{"compound": "rhombohedral ScBiFe2O6", "space_group": "R3, #146", "system": "ferromagnetic (0001) planes stacked antiferromagnetically", "method": "PBEsol", "ρ [g cm⁻³]": 6.697, "mean NN distance [angstrom]": 2.006}
{"compound": "In2GaAl2P5", "space_group": "Cm", "system": "-2% biaxial strain in the (010) plane", "method": "WC", "volume [Å³/atom]": 22}
{"compound": "HfZrSe4", "space_group": "P-3m1", "system": "+2% biaxial strain in the (0001) plane, other dimensions held", "method": "PET-OMAD-S+D3(BJ) (machine-learned potential)", "strain energy per atom [meV/atom]": 7.230, "average of the two in-plane principal stresses (tension taken as positive) [GPa]": 2.524}
{"compound": "Ba3HfTi2O9", "space_group": "Cm", "method": "MACE-MPA-0 (machine-learned potential)", "volume [Å³/atom]": 14}
{"compound": "cubic MnGa4", "space_group": "Im-3m, #229", "system": "+3.6% biaxial (001) strain at constant perpendicular cell length", "method": "PBE", "N(E) within ~0.4 eV of EF [states/eV per atom]": 0.358, "largest local magnetic moment (spin contribution) [μ_B]": 1.518, "strain energy per atom [meV/atom]": 26.16, "average of the two in-plane principal stresses (tension taken as positive) [GPa]": 6.130, "experiment": "MnGa4 (Im-3m): ordered moment 0.8 μB (for Mn, at 1.5 K, by neutron powder diffraction, on a polycrystal)"}
{"compound": "trigonal LaYSc2O6", "space_group": "P-3m1, #164", "system": "-1% equibiaxial strain in (0001)", "method": "r2SCAN", "volume [Å³/atom]": 14}
{"compound": "orthorhombic CaYAl8", "space_group": "Cmmm, #65", "method": "PBE", "volume [Å³/atom]": 20}
{"compound": "alpha-BeCl2", "space_group": "Ibam, #72", "system": "-2% equibiaxial strain in (100)", "method": "HSE06", "theoretical min. direct gap [eV]": 8.040}
{"compound": "rhombohedral ordered In0.8Al0.2P0.4Sb0.6", "space_group": "R3m, #160", "system": "+1.5% equibiaxial strain in (0001)", "method": "PBEsol", "a-axis lattice constant [angstrom]": 4.433, "lattice parameter c [angstrom]": 53.42, "ρ [g cm⁻³]": 5.004, "mean NN distance [angstrom]": 2.659, "shortest In–neighbor distance in the first coordination shell [angstrom]": 2.538, "first-shell In bond distance (max.) [angstrom]": 2.804}
{"compound": "wurtzite InSb", "system": "+1% equibiaxial strain in (11-20)", "method": "PBE+D3(BJ)", "volume [Å³/atom]": 35, "experiment": "unstrained InSb (F-43m): volume 33.98 Å³/atom (diffraction)"}
{"compound": "rhombohedral HgIn", "space_group": "R-3m, #166", "method": "r2SCAN+SOC", "volume [Å³/atom]": 25, "experiment": "volume 24.34 Å³/atom (diffraction)"}
{"compound": "tetragonal ordered ZnS0.5Se0.5", "space_group": "P-4m2, #115", "system": "+0.5% equibiaxial strain in (001)", "method": "GLLB-SC", "theoretical min. direct gap [eV]": 2.624}
{"compound": "trigonal Ge11C", "space_group": "P3m1, #156", "system": "+1.6% equibiaxial strain in (0001)", "method": "r2SCAN", "a-axis lattice constant [angstrom]": 3.970, "lattice parameter c [angstrom]": 19.03, "ρ [g cm⁻³]": 5.183, "mean NN distance [angstrom]": 2.359, "shortest C–neighbor distance in the first coordination shell [angstrom]": 1.987, "first-shell C bond distance (max.) [angstrom]": 1.987}
{"compound": "theta-CuGa2", "space_group": "P4/mmm", "system": "-2.25% biaxial strain in the (001) plane, other dimensions held", "method": "vdW-DF-cx", "N(E) within ~0.2 eV of EF [states/eV per atom]": 0.252, "⟨vF⟩ [10⁵ m/s]": 11.21, "strain energy per atom [meV/atom]": 10.26, "average of the two in-plane principal stresses (tension taken as positive) [GPa]": -4.824}
{"compound": "tetragonal ZnSnO2", "space_group": "P4mm, #99", "method": "HSE06", "theoretical band gap Eg [eV]": 2.2}
{"compound": "trigonal AgNiCuBi", "space_group": "P3m1, #156", "system": "keeping the AgAuCuBi lattice", "method": "RPBE", "remark": "doubtful", "⟨vF⟩ [10⁵ m/s]": 5.760}
{"compound": "trigonal TaVCrC", "space_group": "P-3m1, #164", "method": "LDA", "a-axis lattice constant [angstrom]": 2.940, "lattice parameter c [angstrom]": 12.57, "ρ [g cm⁻³]": 10.45, "mean NN distance [angstrom]": 2.192, "shortest Ta–neighbor distance in the first coordination shell [angstrom]": 2.154, "first-shell Ta bond distance (max.) [angstrom]": 2.154}
{"compound": "Pb3ZnTe4", "space_group": "Cmmm", "method": "PET-MAD-S 1.6 (machine-learned potential)", "bulk modulus [GPa]": 41}
{"compound": "tetragonal BaAl2HfO6", "space_group": "I-42m, #121", "method": "SevenNet-0 (machine-learned potential)", "volume [Å³/atom]": 11}
{"compound": "monoclinic Ge5Sn7", "space_group": "Cm, #8", "method": "PBEsol", "ΔHf [eV/atom]": 0.1}
{"compound": "Ga2AlN3", "space_group": "Imm2", "method": "PBEsol", "hole effective mass mh* harmonically averaged over directions [m_0]": 0.471}
{"compound": "rhombohedral Ba2BiSbO6", "space_group": "R-3, #148", "system": "+0.8% equibiaxial strain in (10-10)", "method": "MACE-MPA-0 (machine-learned potential)", "remark": "without LO-TO splitting", "highest phonon wavenumber at q = 0 (without LO–TO splitting) [cm-1]": 660}
{"compound": "Ta2SSe3", "space_group": "R3m", "system": "-1.5% biaxial strain in the (0001) plane", "method": "PBE+D3(BJ)", "volume [Å³/atom]": 20}
{"compound": "monoclinic YSc2N3", "space_group": "C2/m, #12", "method": "PBE+rVV10L", "remark": "doubtful: it includes the strain energy of another functional's geometry", "ΔHf [eV/atom]": -1.9}
{"compound": "La2PdO4", "space_group": "Cmce", "system": "on the lattice of La2CuO4", "method": "PBE", "mean NN distance [angstrom]": 2.112, "Pd-site bond length averaged over the 4 nearest neighbours [angstrom]": 1.998}
{"compound": "trigonal ordered Mg0.5Cd0.5S0.5Se0.5", "space_group": "P3m1, #156", "system": "+2.4% biaxial (10-10) strain at constant perpendicular cell length", "method": "PBE", "mean NN distance [angstrom]": 2.593, "shortest Cd–neighbor distance in the first coordination shell [angstrom]": 2.615, "first-shell Cd bond distance (max.) [angstrom]": 2.676}
{"compound": "orthorhombic NbWMo2S8", "space_group": "Pmm2, #25", "system": "[010] axis strained uniaxially by -1%", "method": "GFN1-xTB (tight binding)", "volume [Å³/atom]": 17}
{"compound": "1T-PdTe2", "system": "+2.25% shear deformation between [1-100] and [0001]", "method": "optB88-vdW", "min. optical phonon freq. at Γ (imag. as negative) [cm-1]": 53.79}
{"compound": "double perovskite Ba2AgO6I", "system": "at a pressure of 9 GPa", "method": "HSE06", "theoretical band gap Eg [eV]": 0.9}
{"compound": "monoclinic ordered In0.5Ga0.5S0.75Se0.25", "space_group": "Pm, #6", "method": "HSE06@PBE", "theoretical min. direct gap [eV]": 2.361}
{"compound": "NiCu3", "space_group": "Pm-3m", "system": "on the lattice of PtCu3", "method": "LDA", "remark": "without LO-TO splitting", "highest phonon wavenumber at q = 0 (without LO–TO splitting) [cm-1]": 224}
{"compound": "tetragonal BaAl2SnO6", "space_group": "P4/mmm, #123", "method": "LDA", "N(E) within ~0.2 eV of EF [states/eV per atom]": 0.313}